First-principles data

C1 In1 Sc3 in No. 166 was studied in DFT (r2SCAN) (remark: doubtful: the average over energy may be far from the value at the Fermi level itself, and can even change the other way), where its N(E) within ~0.4 eV of EF equals 0.206 states/eV per atom. Within hybrid DFT (HSE06), Ga2 S2 Se1 in No. 109 is found to have a calculated electronic band gap of 3.50 eV. Neutral interstitial N (Nᵢ) in dihafnium nitride in No. 58 (24 atoms per supercell) was studied in DFT (PBEsol), where its N(E) within ~0.4 eV of EF equals 0.428 states/eV per atom. Within r2SCAN+rVV10, P substituting for S (next to 1 Ga, 1 Mg and 2 Sc) in MgScGaS4 in Imma (1 in 16) is found to have a net spin magnetisation per cell of 1 μB and a largest atomic spin magnetic moment of 0.415 μB. Li substituting for Zr in ZrS in P4/nmm (6.25% Li) was studied in DFT (r2SCAN), where its lattice parameter along the a axis equals 3.612 Å, its unit cell dimension c equals 5.510 Å, its avg. dopant–NN distance (6 neighbors) equals 2.590 Å and its ΔV_atom/V_atom equals -0.154 %. N incorporated on the O sublattice (NO) (site 2 of 3) in Hf1 O8 Ti3 in No. 71 (1/32 substitution) was studied in CAM-B3LYP, where its calculated largest eigenvalue gap in the neighborhood of the Fermi level equals 6.101 eV, its calculated electronic gap between occupied and empty levels equals 6.101 eV, its net spin magnetisation per cell equals 1 μB and its largest atomic spin magnetic moment equals 0.729 μB. Within DFT (r2SCAN), Sn substituting for In in AgZnIn in P3m1 (1 in 9) is found to have a lattice parameter along the a axis of 3.148 Å, a unit cell dimension c of 6.695 Å and a ΔV_atom/V_atom of 0.775 %. Cl6 La1 Na3 (101̄0) in No. 148 (slab thickness = 8.1 Å) was studied in HSE12s, where its EA equals 2.05 eV. Within AM05, Ga1 In2 N5 Sc2 (110) in No. 12 (slab thickness = 12.1 Å) (remark: doubtful: it includes the strain energy of another functional's geometry) is found to have a surface formation energy of 2.01 J m⁻². Within DFT (r2SCAN), Au1 C2 Ga1 Ti4 in No. 187 is found to have a calculated electronic band gap of 0.00 eV. A neutral Zn vacancy (site 2 of 4) in Cd3Zn4S7 in Cm (28-atom cell) was studied in DFT (r2SCAN), where its average outward displacement of the defect's nearest neighbors equals 0.011 Å and its largest displacement of a host atom equals 0.083 Å. Lu incorporated on the Y sublattice (LuY) (site 2 of 2) in Ca1 O6 Y2 Zr1 in No. 146 (1/8 substitution) was studied in hybrid DFT (HSE06) (remark: doubtful: it includes the strain energy of another functional's geometry), where its energy of substitution equals 0.22 eV. Within hybrid DFT (HSE06), Mg5 P4 Sr1 (112̄0) in No. 164 (slab thickness = 6.3 Å) is found to have a calculated electronic band gap of 1.59 eV. Within PBEsol+D3(BJ), P incorporated on the S sublattice (PS) in Be1 Cd3 S4 in No. 215 (1/16 substitution) is found to have a calculated largest eigenvalue gap in the neighborhood of the Fermi level of 1.269 eV and a calculated electronic gap between occupied and empty levels of 0.000 eV. Within hybrid DFT (HSE06), a neutral O vacancy defect (VO) (site 2 of 5) in Cr1 O5 P1 in No. 9 (28 atoms per supercell) is found to have a calculated electronic gap between occupied and empty levels of 1.694 eV, a net spin magnetisation per cell of 6 μB and a largest atomic spin magnetic moment of 2.474 μB. Within hybrid DFT (HSE06), a neutral Ti vacancy defect (Va(Ti)) (14-fold site) in Ti2 V5 W5 in No. 156 (36 atoms per supercell) is found to have a N(E) within ~0.4 eV of EF of 0.894 states/eV per atom. Cd1 Cs2 Hg1 Li2 Se4 in No. 21 was studied in HSE12s, where its hole effective mass mh* harmonically averaged over directions equals 0.543 mₑ. A neutral P vacancy defect (VP) in Ge3 P4 in No. 215 (Ge-rich case, periodic cell with 28 atoms) was studied in hybrid DFT (HSE06) (remark: doubtful: it includes the strain energy of another functional's geometry), where its E_form equals 2.15 eV. A neutral Pd-on-Ag antisite (next to 2 Ag, 8 Pd and 2 Sn) in Pd6Ag5Sn in P2/m (24-atom cell) was studied in DFT (r2SCAN), where its N(E) within ~0.4 eV of EF equals 0.330 states/eV per atom. Within hybrid DFT (HSE06), As2 Ga7 Sb5 in No. 119 is found to have a calculated largest eigenvalue gap in the neighborhood of the Fermi level of 0.704 eV and a calculated electronic gap between occupied and empty levels of 0.704 eV. Within BEEF-vdW, hexagonal Mn3Sn in P63/mmc is found to have a N(E) within ~0.4 eV of EF of 0.965 states/eV per atom, a near-EF spin polarization of -39.90 % and a largest atomic spin magnetic moment of 3.309 μB. Experimentally, Mn3Sn (P63/mmc) has an ordered moment of 2.54 μB (single crystal, for Mn, single-crystal neutron diffraction at 300 K). Within DFT (PBEsol), O6 Ra2 Sb1 Sc1 in No. 225 is found to have an electron effective mass of 0.60 mₑ. discandium carbide (112̄0) in No. 164 (slab thickness = 9.9 Å) was studied in MACE-MPA-0 (machine-learned potential), where its surface formation energy equals 1.51 J m⁻². Within DFT (r2SCAN), W substituting for Zr in Ruddlesden-Popper Ba2ZrO4 in I4/mmm (1 in 5) (remark: doubtful: the run may have ended in a false, metastable or unconverged electronic or spin state) is found to have an energy of substitution of 5.30 eV.